MACE-MPA-0 (machine-learned potential) run on Nb11Ru (space group Immm) (remark: without LO-TO splitting) finished: highest zone-center phonon frequency = 225 cm⁻¹
CAM-B3LYP run on wurtzite-derived β-CuGaO2, under uniaxial strain of -2.4% in the [001] direction finished: calculated smallest direct gap = 4.508 eV, median energy of the optical transitions = 11.91 eV [experiment: unstrained CuGaO2 (Pna21): band gap = 1.47 eV (powder, diffuse reflectance absorption edge)]
HSE12 run on La6In2AlGe (space group F222) finished: volume = 31 Å³ per atom
rev-vdW-DF2 run on 1T''-VTe2 finished: volume = 24 Å³ per atom